First-principles data

Task: estimate the PBE result for GaAl5As6 [Cm] (ε_[100] = +2%, uniaxial).
Answer: computed band gap 1.0 eV

Q: What does GFN1-xTB (tight binding) give for ordered Ge0.5Si0.5 [Fm-3m]?
A: The shear modulus (Hill average) is 42.11 GPa, the Young's modulus (Hill average) is 111.9 GPa, the elastic constant C11 is 189.5 GPa, the elastic constant C12 is 68.41 GPa, the elastic constant C44 is 32.90 GPa and the Poisson's ratio (Hill average) is 0.329.

Q: What does vdW-DF-C09 give for Pd2Ni6GeSi3 [Pm] (remark: doubtful: the average over energy may be far from the value at the Fermi level itself, and can even change the other way)?
A: The density of states within about 0.4 eV of the Fermi level is 0.374 states/eV per atom.

Task: estimate the PBE result for PbSi5Ge6 [P3m1] (ε_[0001] = +2%, uniaxial).
Answer: mean transverse strain -0.423 %

Q: What does PBE give for CuO2 [Fd-3m]?
A: The lattice constant a is 8.277 Å, the density is 4.476 g/cm³ and the mean distance to the nearest neighbour is 1.946 Å.

Q: What does SevenNet-0 (machine-learned potential) give for Sr3Hf2SnO9 [P-3m1]?
A: The volume is 14 Å³ per atom.

Q: What does PBE give for RuCoNi2Si8 [P2/m] (under 7.5 GPa pressure)?
A: The longest distance from Co to its first shell of neighbours is 2.307 Å and the change in volume is -4.397 %.

Task: estimate the PBE result for K3Cd2Cl7 [I4/mmm] (-1.5% (100) biaxial strain).
Answer: volume 30 Å³ per atom

Q: What does revPBE+D3(BJ) give for MgZnO2 [P4/mmm]?
A: The computed smallest direct gap is 2.891 eV.
Experimentally, MgZnO2 (alloy, P63mc) has a band gap of 4.5 eV (film).

Q: What does HSE06@PBE give for barium carbonate [R3m]?
A: The computed smallest direct gap is 6.618 eV.

Task: estimate the PBE result for 18R-zinc sulfide (initial structure: R3m, variant 1).
Answer: lattice constant a 3.849 Å, lattice constant c 56.64 Å, density 4.008 g/cm³, mean distance to the nearest neighbour 2.357 Å and shortest distance from Zn to another atom 2.357 Å
Measurements on ZnS (R3m) find a = 3.82, c = 65.52 Å (21R, hexagonal axes). Measurements on ZnS (phase not stated) find a density of 4 g/cm³ (powder, typical pigment grade).

Q: What does PBEsol give for PdPb2 [I4/mcm] (under 1 GPa pressure)?
A: The change in volume is -1.185 %.

Task: estimate the PBE+D3(BJ) result for MoVS2Se2 [P3m1].
Answer: lattice constant a 3.218 Å, lattice constant c 12.10 Å, density 5.644 g/cm³ and mean distance to the nearest neighbour 2.412 Å

Task: estimate the PBE result for lithium manganese(III) oxide [P2/c] (applied [001]–[010] shear of +3%).
Answer: largest spin moment on one atom 3.443 μB, energy relative to the unstrained cell 1.551 meV/atom and shear stress 1.756 GPa
As measured, unstrained LiMnO2 (Pmmn) has an ordered moment of 3.69 μB (for Mn, 11 K, neutron powder diffraction).

Q: What does AM05 give for K2CuFeCl6 [P4/mmm]?
A: The density of states within about 0.2 eV of the Fermi level is 0.539 states/eV per atom, the spin polarisation near the Fermi level is -52.94 % and the largest spin moment on one atom is 3.578 μB.

Q: What does LDA give for ordered Cd0.25Zn0.75S [P3m1] (+1.5% (10-10) biaxial strain)?
A: The computed smallest direct gap is 1.110 eV.
In the lab, Cd0.25Zn0.75S (alloy, P63mc) shows a band gap of 3.2 eV (film, optical absorption).

Task: estimate the LDA result for CdZnSSe [P3m1] (-1% (0001) biaxial strain).
Answer: computed smallest direct gap 1.089 eV
Measurements on Cd0.5Zn0.5S0.5Se0.5 (wurtzite, P63mc) find a band gap of 2.45 eV (film, 300 K, optical transmission).

Q: What does PBE give for TaNb2N3 [Amm2] (+1% uniaxial strain along [100])?
A: The volume is 11 Å³ per atom.

Task: estimate the PBE result for SiGe5N8 [I-4] (+2% biaxial strain in the (001) plane).
Answer: strain normal to the (001) plane -2.075 %

Q: What does PBE give for Sc2InGaO6 [R3]?
A: The elastic constant C13 is 108.9 GPa, the elastic constant C33 is 240.9 GPa, the elastic constant C44 is 67.81 GPa, the Poisson's ratio (Hill average) is 0.318, the longitudinal speed of sound in a polycrystal is 7.122 km/s and the transverse speed of sound in a polycrystal is 3.678 km/s.

Task: estimate the WC result for BaPd2SbBi [Pmm2] (+2.4% (001) biaxial strain).
Answer: computed band gap 0.0 eV

Task: estimate the PET-OMat-S (machine-learned potential) result for Ti2Mo2C3 [R3m] (remark: without LO-TO splitting).
Answer: highest zone-center phonon 669 cm⁻¹

Q: What does PET-OMat-S (machine-learned potential) give for YSc2AlN4 [Fmmm]?
A: The formation energy is -1.6 eV per atom.

Task: estimate the PBE result for Si2CGe [P3m1].
Answer: density of states within about 0.2 eV of the Fermi level 0.241 states/eV per atom

Q: What does HSE06 give for a 2D sheet of cadmium fluoride?
A: The electron affinity is 4.2 eV.

Task: estimate the SevenNet-l3i5 (machine-learned potential) result for BAl3P2As2 [Pmm2].
Answer: formation energy -0.4 eV per atom

Task: estimate the PET-OMat-S (machine-learned potential) result for Ni4InGe [P-6m2].
Answer: lowest optical phonon at the zone centre (negative if imaginary) -55.11 cm⁻¹

Q: What does HSE06 give for BiSbTe3 [Cm]?
A: The computed band gap is 0.4 eV.

Task: estimate the PBEsol result for Au2PdAg [F-43m].
Answer: density of states within about 0.2 eV of the Fermi level 0.296 states/eV per atom and mean Fermi velocity 9.312 10⁵ m/s

Q: What does PBE0@PBE give for GeSiN2O [P21] (+2% biaxial strain in the (100) plane)?
A: The computed band gap is 5.6 eV.

Task: estimate the MACE-MPA-0 (machine-learned potential) result for GeWO5 [Pmma] (+1.5% uniaxial strain along [100]).
Answer: volume 11 Å³ per atom

Task: estimate the PBE result for ordered Ge1.5Si1.5N4 [P-6].
Answer: lattice constant a 7.915 Å, lattice constant c 3.026 Å, density 4.189 g/cm³ and mean distance to the nearest neighbour 1.781 Å